hexagonal BaCo3O6 (P6_3/m) by DFT-r2SCAN -> D_calc 5.36 g/cc, atomisation energy per atom 5.04 eV atom⁻¹
orthorhombic Cu2SiS3 (Imm2) by DFT-r2SCAN -> magnetization M 0.00 μ_B/atom
tetragonal Na2Fe2O5 (P4/nmm) by DFT-r2SCAN -> formation enthalpy -1.54 eV atom⁻¹
Sr2C6(CO3)Cl2 (Amm2) by DFT-HSE06 -> calculated direct gap E_g^dir 0.11 eV
NaAsF6 (Fm-3m) by DFT-r2SCAN -> average volume per atom 16.1 Å3/atom
monoclinic Bi2TeS2 (C2/m) by r²SCAN+D4 -> D_calc 7.05 g/cc, E_hull (compound itself excluded from the hull) 81 meV atom⁻¹
K2LiFe3P4 (Ibam) by r²SCAN+rVV10 -> magnetization M 0.00 μ_B/atom
hexagonal ScBC (P6_3/mmc) by DFT-PBE -> shear modulus G 213 GPa, Young's modulus 485 GPa
double perovskite Ba2CaTeO6 by DFT-r2SCAN -> optical dielectric constant calculated with r2SCAN 3.68
α-CoSO4 by PBE0 -> electronic band gap at the PBE0 level 5.67 eV
rhombohedral DyAgS2 (R-3m) by rev-vdW-DF2 -> D_calc 6.61 g/cc, E_hull (compound itself excluded from the hull) 46 meV atom⁻¹
YTaO3(TeO3) (P21) by DFT-PBE -> formation enthalpy -2.44 eV atom⁻¹
tetragonal MnOF (P4_12_12) by r²SCAN+U -> formation enthalpy -2.38 eV atom⁻¹
monoclinic In2ZrBr6 (P2_1/c) by r²SCAN+rVV10 -> formation enthalpy -1.24 eV atom⁻¹
tetragonal La2TcO4 (I4/mmm) by r²SCAN+rVV10 -> calculated E_g 0.88 eV
tetragonal SmBi4 (P4/nbm) by r²SCAN+rVV10 -> D_calc 9.99 g/cc, E_hull (compound itself excluded from the hull) 300 meV atom⁻¹, N(E_F) 0.76 per eV per atom
tetragonal RhPt3Zn4 (I4/mmm) by DFT-r2SCAN -> shear modulus G 59 GPa, Young's modulus 160 GPa
PaTe3 (P21/m) by rev-vdW-DF2 -> calculated E_g 0.00 eV
cubic Mn3Co4Sn (Im-3m) by DFT-PBE -> D_calc 8.57 g/cc, E_hull (compound itself excluded from the hull) 57 meV atom⁻¹, atomisation energy per atom 4.36 eV atom⁻¹, N(E_F) 0.54 per eV per atom
rhombohedral Co2CrAsO6 (R3) by r²SCAN+U -> maximum on-site magnetic moment 2.57 Bohr magnetons, spontaneous magnetization 0.35 T, energy of the lowest non-ferromagnetic order relative to the ferromagnetic state -44 meV per magnetic atom
Ta2AlB6 (P6/mmm) by DFT-PBE -> average volume per atom 9.0 Å3/atom
GdPd2In (Fm-3m) by DFT-PBE -> magnetization M 0.00 μ_B/atom
trigonal BiMnAsO6 (P312) by derived from a Pourbaix diagram (r²SCAN+U, with tabulated energies of ions and oxides) -> maximum Pourbaix decomposition energy per Mn atom at pH 0 from 1.23 to 1.8 V 0.67 eV
cubic V6SbTe (Pm-3) by DFT-r2SCAN -> D_calc 7.87 g/cc, atomisation energy per atom 4.35 eV atom⁻¹, N(E_F) 0.511 per eV per atom